Calculations on a (100)-oriented surface of Rh$_{5}$Bi$_{8}$ (space group P$\bar{1}$) with DFT (r2SCAN) yield a non-dissociative CH$_{4}$ adsorption energy with the r2SCAN functional of -0.32 eV.
With DFT (r2SCAN), we obtain for PbZrO4 (space group I41/a) a bulk modulus K of 172 GPa.
With DFT (r2SCAN), we obtain for the (105) Ni2NdGe2 surface (space group I4/mmm) (treated as non-magnetic) a work function Φ of 3.74 eV.
Calculations on the (10-1) surface of La7BiAuTa7O32 (space group P1) with DFT (r2SCAN) (remark: may be polar) yield a surface energy of 1.19 J m⁻².
With r²SCAN+rVV10, we obtain for Zn2Sb6Te4Se5S2 (space group P-3m1) a V/N of 27.6 A^3/atom.
Calculations on Li6MnO4 (space group P42/nmc) with r²SCAN+U yield a bulk modulus K of 90 GPa.
With evGW0, we obtain for Ba3SrGa2Sb2O12 (space group Pn-3m) a calculated energy gap of 3.03 eV.
With r²SCAN+rVV10, we obtain for KLiAgSbS$_{4}$ (space group P3$_{1}$) a calculated energy gap of 1.94 eV.
Calculations on a (110)-oriented surface of Ac$_{3}$GeN (space group Pm$\bar{3}$m) with DFT (r2SCAN) yield a surface energy of 0.77 J m⁻².
With hybrid DFT (HSE06), we obtain for SrLaMnAlO$_{6}$ (space group P4/nmm) a calculated minimum direct band gap of 3.27 eV.
With vdW-DF-cx, we obtain for TiTe$_{3}$ (space group P2$_{1}$/m) a heat of formation of -0.53 eV atom⁻¹.
With DFT (r2SCAN), we obtain for 2H-BaNiO3 (space group P63/mmc) a shear modulus G of 29.4 GPa and an elastic modulus (E) of 80.3 GPa.
Calculations on Cs2CuVSe4 (space group Fddd) with r²SCAN+rVV10 yield a heat of formation of -1.11 eV atom⁻¹.
With r²SCAN+rVV10, we obtain for BaSr2Ge4Se (space group I4/mcm) a heat of formation of -1.05 eV atom⁻¹.
With hybrid DFT (HSE06), we obtain for TlGaTe2 (space group I4/mcm) a calculated energy gap of 0.92 eV. In the lab, it shows a band gap of 0.84 eV (thermal gap from electrical transport).
Calculations on ZnAlPS (space group Pna2$_{1}$) with DFT (r2SCAN) yield a shear modulus G of 41 GPa and an elastic modulus (E) of 105 GPa.